Benchmark for gamma-Co2SiO4

Bulk modulus. Measurements give 219 GPa (γ (spinel), 298 K, isothermal, K' fixed at 4.0, X-ray diffraction). Calculations give 212 GPa with r2SCAN+U.

Lattice constant a. In the lab it is 8.14 Å (spinel, high-pressure form), 8.138 Å (γ (spinel), 300 K, X-ray diffraction) and 8.139 Å (γ (spinel), 296 K, X-ray diffraction). Calculations give 8.157 Å with DFT (PBE) and 8.062 Å with DFT (PBEsol).

Density. Measurements give 5.173 g/cm³ (γ (spinel), 296 K, X-ray diffraction). Calculations give 5.19 g/cm³ with r2SCAN+U+rVV10, 5.323 g/cm³ with DFT (PBEsol), 5.15 g/cm³ with r2SCAN+U, 5.133 g/cm³ with DFT (PBE), 5.18 g/cm³ with r2SCAN meta-GGA, 5.17 g/cm³ with HSE06 hybrid DFT and 5.32 g/cm³ with r2SCAN+rVV10.

Highest zone-center phonon (calculated without LO-TO splitting). Experiment gives 838 cm⁻¹ (Raman). Calculations give 834 cm⁻¹ with r2SCAN+U.